DFT results

| Formula | Space group | Case | Theory | Remark | Cell volume per atom [Å³/atom] | experimental value |
|---|---|---|---|---|---|---|
| IrCo2NiAl4 | Pmm2 | - | SevenNet-l3i5 (machine-learned potential) | - | 12 | - |
| C36 Laves phase NbCo<sub>2</sub> | - | uniaxially strained by +0.8% along [1-100] | DFT-PBEsol | - | 12 | unstrained NbCo2 (Fd-3m): volume = 12.95 Å³/atom (diffraction) |
| ordered Ge<sub>0.1</sub>Si<sub>0.9</sub> | I-4 | - | PET-OMat-S (machine-learned potential) | - | 21 | - |
| Cd<sub>2</sub>ZnSe<sub>3</sub> | Imm2 | - | SevenNet-0+D3(BJ) (machine-learned potential) | - | 27 | - |
| ordered Ge<sub>0.75</sub>Si<sub>0.25</sub> | P6<sub>3</sub>mc | - | DFT (r2SCAN) | - | 22 | - |
| NaPt<sub>3</sub>Al | P6/mmm | uniaxially strained by -1% along [0001] | PET-OMAD-S (machine-learned potential) | - | 17 | - |
| Ga<sub>4</sub>Al<sub>4</sub>P<sub>7</sub>As | P3m1 | uniaxially strained by +0.5% along [0001] | PET-OMAD-S (machine-learned potential) | - | 21 | - |
| CuPt-ordered Ga<sub>0.5</sub>Al<sub>0.5</sub>As | - | - | MACE-MPA-0 (machine-learned potential) | - | 24 | - |
| HfNb<sub>5</sub>C<sub>3</sub>N<sub>3</sub> | Cm | - | DFT (r2SCAN) | - | 11 | - |
| Nb | Im-3m | - | DFT-PBE | - | 18 | volume = 17.98 Å³/atom (diffraction) |
| cubic GeS | Fm-3m | - | DFT (r2SCAN) | - | 19 | GeS (Pnma): volume = 20.48 Å³/atom (diffraction) |
| In<sub>2</sub>GaAlN<sub>4</sub> | P3m1 | under biaxial strain of -0.5% in the (0001) plane | GFN1-xTB (tight binding) | - | 15 | - |
| MoSn<sub>2</sub> | P6<sub>2</sub>22 | under biaxial strain of -0.8% in the (0001) plane | SevenNet-l3i5 (machine-learned potential) | doubtful: it relaxed to a cell whose proportions differ from the given one's by over 8% | 20 | - |
| LaGaAlSb3 | P3m1 | - | DFT-PBEsol | - | 34 | - |
| 8H-ZnS | P63mc | - | MACE-MPA-0+D3(BJ) (machine-learned potential) | - | 19 | volume = 19.71 Å³/atom (8-layer polytype, diffraction) |
| KSrH3 | Pm-3m | - | DFT-PBEsol | - | 19 | - |
| ordered CdS<sub>0.8</sub>Se<sub>0.2</sub> | C2/m | - | DFT-PBE | - | 21 | - |
| InPbTe | R-3m | - | rev-vdW-DF2 | - | 38 | - |
| NaCl-type CsI | - | under biaxial strain of -1.5% in the (001) plane | LAK | - | 57 | unstrained CsI (Pm-3m): volume = 47.62 Å³/atom (diffraction) |
| ordered CdS<sub>0.75</sub>Se<sub>0.25</sub> | P3m1 | pressurized to 4 GPa | DFT (LDA) | - | 24 | - |
| ScInGaN<sub>3</sub> | Imm2 | under biaxial strain of +1.2% in the (001) plane | optB88-vdW | - | 14 | - |
| GaAlNSb | Pmm2 | - | PBE+D3(BJ) | - | 18 | - |
| ordered Ge<sub>0.5</sub>Si<sub>1.5</sub>C<sub>3</sub> | Cm | under biaxial strain of +2.4% in the (010) plane | DFT (r2SCAN) | - | 10 | - |
| Ba₂FeSnO₆ | Pmmm | - | PET-OMat-S (machine-learned potential) | doubtful | 14 | - |